Formula  Space group  System  Method  Remark  Result  observed
hexagonal HfNbC2  P-6m2, hexagonal  (11-20) facet, 9.6 Å slab  DFT-PBEsol  -  electron work function 3.76 eV  -
PbBr2  P3m1  sheet, 2 layers  HSE06@PBE  -  calculated smallest direct gap 3.593 eV  bulk PbBr2 (Pnma): optical gap = 3.97 eV (8 K, polarized reflectance)
rhombohedral PbSnSe2  R-3m, rhombohedral  -  DFT-PBE  -  ΔH_f -0.50 eV/atom  -
rhombohedral TaNbFe4Al2  R-3m, rhombohedral  (11-20) facet, 8.4 Å slab  optB88-vdW  doubtful: it includes the strain energy of another functional's geometry  specific surface energy 2.95 J m⁻²  -
trigonal InBP2  P3m1, trigonal  substitutional Zn on the In site, 1 out of 9  DFT (LDA)  doubtful: the average over energy may be far from the value at the Fermi level itself, and can even change the other way  density of electronic states g(E) within roughly 0.4 eV on either side of the Fermi level 0.128 states/eV per atom  -
Sc3AlN4  Pm-3m  neutral O interstitial, 32-atom cell, from the pure elements  DFT-PBE  doubtful: it includes the strain energy of another functional's geometry  formation energy 1.39 eV  -
orthorhombic TiIrO4  Cmmm, orthorhombic  (100) facet, 12.7 Å slab  DFT (LDA)  -  density of electronic states g(E) within roughly 0.2 eV on either side of the Fermi level 0.456 states/eV per atom  -
4H-silver  P63/mmc, hexagonal  substitutional Cd (site 2 of 2), 1 out of 36  DFT-PBE  -  length of lattice vector a 2.946 Å; unit-cell parameter c 9.550 Å; mean dopant-site bond length (CN = 12) 2.952 Å; relative change in volume per atom 0.351 %  -
trigonal sulfur  P3121, trigonal  substitutional Br, 1 out of 27  AM05  doubtful: it includes the strain energy of another functional's geometry  substitution energy 0.77 eV  -
Ag5Pb2O6  P-31m  neutral Ag-on-Pb antisite, 26-atom cell, from the pure elements  PET-OMat-S (machine-learned potential)  -  formation energy 2.81 eV  -
θ-alumina  -  substitutional Cl on the O site (site 2 of 3), 1 out of 18  LAK  -  calculated width of the largest electronic gap close to E_F 5.002 eV; calculated electronic gap between occupied and empty levels 0.000 eV  undoped Al2O3 (θ, C2/m): band gap = 7.4 eV
ZrTe2  P-3m1  -  DFT-PBEsol  -  density of electronic states g(E) within roughly 0.4 eV on either side of the Fermi level 0.335 states/eV per atom  -
zinc-blende ZnSe  F-43m  -  PET-OMat-S (machine-learned potential)  -  ΔH_f -0.71 eV/atom  formation enthalpy = -163.2 kJ/mol (zincblende, 300 K)
triclinic MoAl5  P-1, triclinic  substitutional Cd on the Al site (next to 9 Al and 3 Mo), 1 out of 30  PET-OMat-S (machine-learned potential)  -  substitution energy 1.18 eV  -
Sn9Si3O16  C222  neutral Sn vacancy (site 2 of 3), 28-atom cell, from the pure elements  SevenNet-l3i5 (machine-learned potential)  -  formation energy 2.41 eV  -
beta-brass (CuZn)  -  -  DFT-PBE  doubtful  density of electronic states g(E) within roughly 0.4 eV on either side of the Fermi level 0.243 states/eV per atom  -
trigonal Si3Ge2Sn  P3m1, trigonal  neutral H at an interstitial site, 24-atom host supercell  DFT-PBEsol  -  maximum host-atom displacement 0.614 Å  -
tetragonal HfGa2  I41/amd, tetragonal  (001) facet, 6.3 Å slab  DFT-PBEsol  -  density of electronic states g(E) within roughly 0.2 eV on either side of the Fermi level 0.409 states/eV per atom  -
Mo3SSe4Te  Cm  Sb substituting for Se (site 1 of 4), 1 in 12  PBE+D3(BJ)  -  length of lattice vector a 12.74 Å; unit cell dimension b 3.324 Å; unit-cell parameter c 9.907 Å; mean dopant-site bond length (CN = 3) 2.708 Å; relative change in volume per atom -0.247 %  -
tetragonal ordered Hf0.25Ti0.75O2  P-4m2, tetragonal  substitutional Nb on the Ti site (site 2 of 2), 16.7% Nb-doped  DFT-PBE  -  length of lattice vector a 3.883 Å; unit-cell parameter c 9.939 Å; mean dopant-site bond length (CN = 6) 1.999 Å; relative change in volume per atom 1.706 %  -
half-Heusler TaFeSb  F-43m  (110) surface, 8.3 Å film  DFT-PBEsol  -  calculated E_gap 0.00 eV  bulk TaFeSb (F-43m): band gap = 0.53 eV (room-temperature FTIR reflectance)
orthorhombic MoAl2  Cmmm, orthorhombic  substitutional Ga on the Al site (site 2 of 3), 1 out of 36  PET-OMat-S (machine-learned potential)  -  substitution energy 0.18 eV  -
orthorhombic SnBi  Cmce, orthorhombic  -  DFT-PBEsol  -  atomic volume 28.7 Å3/atom  -
orthorhombic magnesium silicon nitride  -  (010) facet, 9.7 Å slab  DFT-PBE  -  specific surface energy 1.93 J m⁻²  -
SrBiS2F  -  substitutional As on the S site (4-fold site) in a sheet, 25% As-doped  rSCAN  doubtful  electron work function 5.51 eV  -
Sb4S3Se3  Pm  sheet, 2 layers  DFT (LDA)  -  IP 5.16 eV  -
tetragonal CeIr2P2  P4/nmm, tetragonal  -  DFT-PBEsol  -  length of lattice vector a 4.113 Å; unit-cell parameter c 9.533 Å; density 12.08 g/cc; average nearest-neighbor distance 2.508 Å; shortest interatomic contact 2.329 Å  -
zinc-blende InAs  F-43m  -  r2SCANh  -  calculated E_gap 0.29 eV  band gap = 0.35 eV (zincblende, 298 K, direct)
ZrTaMo  Cmmm  (010) surface, 13.9 Å film  RPBE  doubtful: it includes the strain energy of another functional's geometry  specific surface energy 1.67 J m⁻²  -
BiSbTe3  -  neutral Te-on-Sb antisite in a sheet, 20-atom host supercell  DFT-PBE  doubtful  total magnetization of the cell 0.333 μB; highest spin magnetic moment among all atomic sites 0.068 μB  -
tetragonal TaRu2Al  P4/mmm, tetragonal  -  DFT-r2SCAN  doubtful: it includes the strain energy of another functional's geometry  ΔH_f -0.74 eV/atom  -
rhombohedral ordered PbS0.5Se0.5  R-3m, rhombohedral  (11-20) facet, 6.5 Å slab  DFT-PBEsol  -  electron work function 4.18 eV  -